Rb2CdZn2Se4 [Ibam] / r2SCAN meta-GGA / shear elastic modulus: 11 GPa / elastic modulus: 30 GPa
MnTe [F-43m] / r2SCAN meta-GGA / shear elastic modulus: 12 GPa / elastic modulus: 34 GPa; vs lab value: MnTe (F-43m): Young's modulus = 34 GPa (film, nanoindentation on the)
La3Bi2Te3 [P4/nmm] / r2SCAN+rVV10 / shear elastic modulus: 30 GPa / elastic modulus: 75 GPa
Nb3Si2 [P4/mbm] / r2SCAN meta-GGA / shear elastic modulus: 121 GPa / elastic modulus: 304 GPa
NaMoO2 [R-3m] / r2SCAN+U / shear elastic modulus: 58 GPa / elastic modulus: 148 GPa
MgZrN2 [I41/amd] / r2SCAN meta-GGA / shear elastic modulus: 143 GPa / elastic modulus: 345 GPa
Nb6V3O11 [P-3m1] / r2SCAN+U / shear elastic modulus: 83 GPa / elastic modulus: 221 GPa
LiCaBr5 [Pnma] / r2SCAN meta-GGA / shear elastic modulus: 5 GPa / elastic modulus: 13 GPa
Pb2Ce2N2Se3 [R-3m] / r2SCAN meta-GGA / shear elastic modulus: 41 GPa / elastic modulus: 104 GPa
CaTe2 [Pnnm] / r2SCAN meta-GGA / shear elastic modulus: 6 GPa / elastic modulus: 18 GPa
VTcN4H4 [Pmma] / r2SCAN+rVV10 / shear elastic modulus: 65 GPa / elastic modulus: 155 GPa
CaZr2N3 [C2/m] / r2SCAN meta-GGA / shear elastic modulus: 154 GPa / elastic modulus: 369 GPa
Pt2VO6 [P2/m] / r2SCAN+U / shear elastic modulus: 69 GPa / elastic modulus: 184 GPa
Mn2NSe [I-42d] / r2SCAN meta-GGA / shear elastic modulus: 22 GPa / elastic modulus: 62 GPa
Ca3Mg2Cu2As4 [P-3m1] / r2SCAN meta-GGA / shear elastic modulus: 45 GPa / elastic modulus: 109 GPa
Ti3BeB5 [R32] / r2SCAN meta-GGA / shear elastic modulus: 242 GPa / elastic modulus: 541 GPa